Simulation summary

Formula & Symmetry & Case & Method & Remark & Result & lab value \\
\hline
GaAl$_{2}$ intermetallic & I4/mmm & - & SCAN & - & calculated band gap E$_{g}$ 0.00 eV & - \\
3C-SiC & - & ε_[110] = +0.75%, uniaxial & DFT-PBEsol & - & average volume per atom 10.4 Å^3/atom & unstrained SiC (F-43m): volume 10.35 Å³/atom (diffraction) \\
PdCoNi & P-6m2 & - & DFT-PBE & - & formation energy per atom 0.10 eV per atom & - \\
In$_{6}$P$_{5}$As & P3m1 & - & DFT-PBEsol & - & a-axis lattice constant 4.182 Å; length of lattice vector c 20.48 Å; theoretical density 4.919 g/cm3; average nearest-neighbor distance 2.551 Å & - \\
Ga$_{5}$AlP$_{5}$As & Cm & +0.5% (001) biaxial strain & HSE06@PBE & - & calculated band gap E$_{g}$ 1.17 eV & - \\
AuSbPBr & P3m1 & - & PBE+D3(BJ) & - & average volume per atom 25.3 Å^3/atom & - \\
Ni$_{15}$Al$_{4}$ intermetallic & P4/mmm & - & DFT-PBEsol & - & magnetization M 0.24 μ_B/atom & - \\
BaPbSn2O6 & P4/mmm & - & HSE06@PBE & - & calculated band gap E$_{g}$ 2.88 eV & - \\
Mo3Si5C8 & P3m1 & +2% biaxial strain in the (10-10) plane & SCAN & - & calculated band gap E$_{g}$ 0.00 eV & - \\
Pt$_{2}$NiAg$_{2}$Cu$_{7}$ intermetallic & Pmm2 & +2% (001) biaxial strain & DFT (LDA) & - & mean density of states in a window of roughly ±0.4 eV centred on E$_{F}$ 0.452 states/eV per atom; elastic strain energy 4.310 meV atom⁻¹; mean in-plane stress (negative in compression) 2.587 GPa & - \\
GaN (gallium nitride) & - & ε_[11-20] = -1%, uniaxial & DFT-PBE & - & a-axis lattice constant 3.218 Å; length of lattice vector c 5.252 Å; theoretical density 5.941 g/cm3; average nearest-neighbor distance 1.962 Å; minimum first-shell distance around Ga 1.962 Å; longest Ga bond length in the first coordination shell 1.975 Å & unstrained GaN (wurtzite, P63mc): a = 3.189, c = 5.186 Å (298 K), density 6.09 g/cm³ (300 K) \\
In$_{2}$Ga$_{3}$AlP$_{6}$ (indium gallium aluminum phosphide) & Cm & under 9 GPa pressure & DFT-r2SCAN & - & longest Al bond length in the first coordination shell 2.542 Å; volume change -9.798 % & - \\
B2 ScCu & Pm-3m & - & MACE-MPA-0 (machine-learned potential) & - & average volume per atom 17.3 Å^3/atom & volume 17.26 Å³/atom (diffraction) \\
CrOI & - & sheet & DFT-PBEsol & not the ground state & IP 4.56 eV & - \\
Mg$_{2}$Cd$_{2}$STe$_{3}$ & Pmm2 & - & PET-OMat-S (machine-learned potential) & - & G$_{VRH}$ 13.93 GPa; E$_{Hill}$ 37.16 GPa; isotropic Poisson ratio (VRH) 0.334; longitudinal sound speed in the polycrystalline material 3.558 km/s; aggregate shear-wave velocity V$_{S}$ 1.776 km/s; Debye temperature from elastic wave velocities 186.2 K & - \\
Nb7Co6 & R-3m & +1% biaxial strain in the (0001) plane & PET-MAD-S 1.6 (machine-learned potential) & - & average volume per atom 14.4 Å^3/atom & - \\